Computed values

manganese niobate (P42/mnm) was studied in GGA-PBEsol, where its effective mass of electrons equals 1.45 mₑ.

Fr2SnH6 (P-3m1) was studied in HSE, where its bulk modulus equals 13 GPa.

Ba4SbTe2I (I4/mmm) was studied in GGA-PBEsol (remark: without LO-TO splitting), where its highest Γ-point phonon frequency equals 121 1/cm.

Within r²SCAN, Mg2SnSiN4 (I-4) (remark: without LO-TO splitting) is found to have a highest Γ-point phonon frequency of 787 1/cm.

Ni2Ce3B2N3 (I4/mmm) (+1% (001) biaxial strain) was studied in GGA-PBEsol, where its V/N equals 12.7 Å^3/atom. As measured, unstrained Ni2Ce3B2N3 (I4/mmm) has a volume of 13.01 Å³/atom (diffraction).

Ga2Zn2MgSr (P-3m1) was studied in PET-OMat-S (machine-learned potential), where its ΔHf equals -0.29 eV/atom.

InGaSSe (R3m) (-1.6% biaxial strain in the (0001) plane) was studied in HSE06+D3, where its calculated electronic band gap equals 1.94 eV.

GaY3Se4S2 (P1) (+2.4% (001) biaxial strain) was studied in PET-OMat-S (machine-learned potential), where its energy relative to the unstrained structure equals 7.875 meV atom⁻¹ and its direction-averaged in-plane stress σip (positive for tension) equals 2.022 GPa.

Within HSE, Mn2Co4AlGe (R-3m) is found to have a near-Fermi-level density of states (DOS, window half-width ≈ 0.2 eV) of 0.467 states/eV per atom, a spin polarization ratio near the Fermi energy of -50.83 % and a largest on-site spin moment of 3.874 μB.

Within LDA (VWN), Ni4Ta3 (I4/mmm) is found to have a near-Fermi-level density of states (DOS, window half-width ≈ 0.2 eV) of 0.524 states/eV per atom.

Within evGW@r²SCAN, CuRb2Cs3SbP (R3m) is found to have a calculated smallest direct gap of 2.440 eV.

Al5NbTi2 (I4/mmm) was studied in PET-OMat-S (machine-learned potential), where its C44 equals 98.73 GPa, its Poisson's ratio (Hill) equals 0.252, its longitudinal wave velocity of the polycrystalline aggregate equals 7.133 km s⁻¹, its aggregate shear-wave velocity VS equals 4.108 km s⁻¹ and its elastic Debye temperature θD equals 537.9 K.

Within GGA-PBEsol, CuGe2P3 (Imm2) is found to have an elastic Debye temperature θD of 426.0 K. In the lab, CuGe2P3 (alloy, F-43m) shows a Debye temperature of 429 K (from elastic constants, quoted from the elastic-constant study of Tu Hailing et al.).

Within MACE-MPA-0 (machine-learned potential), SnCu2S2Te (Imm2) is found to have a V/N of 23.2 Å^3/atom.

FrRb2TaTe4 (P-42c) (P222 order with 33% unlike pairs) was studied in PET-MAD-S 1.6 (machine-learned potential), where its V/N equals 45.8 Å^3/atom.

Within rVV10, C7H5Br2NO2 (P-1) ([010] axis strained uniaxially by +2%) (remark: doubtful) is found to have an effective mass of electrons of 6.14 mₑ.

Within HSE, Ta2Ag2C (R-3m) is found to have a lowest zone-center optical phonon frequency (negative if imaginary) of 62.06 1/cm.

ZnPd2Mg (Fm-3m) was studied in DFT-LDA (remark: doubtful: the k-mesh, or the interpolation on it, may be too coarse), where its near-Fermi-level density of states (DOS, window half-width ≈ 0.4 eV) equals 0.342 states/eV per atom.

Within r²SCAN, AuCu5Co4Hf6 (Amm2) is found to have a lattice parameter a of 6.348 Å, a b of 11.66 Å, a c-axis lattice parameter of 6.692 Å, a D_calc of 12.21 g cm⁻³, a ⟨dNN⟩ of 2.562 Å and a minimum first-shell distance around Hf of 2.539 Å.

Zn2MgO3 (I-4m2) was studied in PET-OMat-S (machine-learned potential), where its V/N equals 12.3 Å^3/atom.

Within PBEsol+U+D3(BJ), KLaF4 (P4/mmm) (in the LaAgF4 lattice) is found to have a G_Hill of 32.60 GPa, a Hill-averaged Young's modulus of 86.56 GPa, a C11 of 162.4 GPa, a C12 of 65.00 GPa and a C13 of 54.61 GPa.

Within MACE-MPA-0+D3(BJ) (machine-learned potential), bismuth bromide (R-3) is found to have a V/N of 35.5 Å^3/atom. As measured, BiBr3 (C2/m) has a volume of 36.37 Å³/atom (diffraction).

ScYO4 (Cm) (+1% (001) biaxial strain) was studied in rSCAN, where its hole conductivity effective mass (directional harmonic mean) equals 1.854 mₑ.

Within PET-OMAD-S (machine-learned potential), GaIn5As6 (P3m1) is found to have a ΔHf of -0.20 eV/atom.